Task: estimate the DFT (r2SCAN) result for W2Ta2C3 (C2/m).
Answer: E_form -0.38 eV atom⁻¹

Task: estimate the DFT (PBEsol) result for AgAuTi₄ (P4/mmm).
Answer: E_form -0.23 eV atom⁻¹

Q: What does DFT (r2SCAN) give for A15 AuTi₃?
A: The E_form is -0.40 eV atom⁻¹.

Q: What does vdW-DF-cx give for Sc2InAlN4 (R3m)?
A: The E_form is -1.33 eV atom⁻¹.

Q: What does DFT (r2SCAN) give for ordered Cs₀.₅Rb₀.₅LiTe (P4mm)?
A: The E_form is -1.26 eV atom⁻¹.

Task: estimate the DFT-LDA result for CsLiTe (P4/nmm).
Answer: E_form -1.12 eV atom⁻¹

Task: estimate the DFT (PBEsol) result for AsAuIn₄Sb₄ (Imm2).
Answer: E_form 0.01 eV atom⁻¹

Q: What does SOGGA11 give for Hg₂SeTe₂Zn (Imm2)?
A: The E_form is -0.33 eV atom⁻¹.

Task: estimate the PET-OMAD-S (machine-learned potential) result for Cl₂CsI (P6₃/mmc).
Answer: E_form -1.21 eV atom⁻¹
In experiments on Cl2CsI (R-3m), the formation enthalpy is -511 kJ/mol, or -1.324 eV/atom (powder, reaction calorimetry with aqueous silver nitrate).

Q: What does TM give for ClOV (C2/m) (remark: doubtful: it includes the strain energy of another functional's geometry)?
A: The E_form is -1.84 eV atom⁻¹.
Measurements on ClOV (Pmmn) find a formation enthalpy of -138.4 kcal/mol (298 K).

Task: estimate the hybrid DFT (HSE06) result for Mg₂Pd₂Sc (C2/m).
Answer: E_form -0.74 eV atom⁻¹

Task: estimate the vdW-DF-C09 result for AgLaOSe (P4/nmm).
Answer: E_form -2.15 eV atom⁻¹

Q: What does RPA@r2SCAN give for Cr₃Ti (Immm)?
A: The E_form is 0.03 eV atom⁻¹.

Q: What does PET-OMat-S (machine-learned potential) give for LuZr₄ (I4/m)?
A: The E_form is 0.07 eV atom⁻¹.

Q: What does PET-OMAD-S (machine-learned potential) give for Ag₂Al₃Zn₃ (R32)?
A: The E_form is -0.04 eV atom⁻¹.

Task: estimate the r2SCAN+rVV10 result for Br₂SSr₂ (R3̄m).
Answer: E_form -2.54 eV atom⁻¹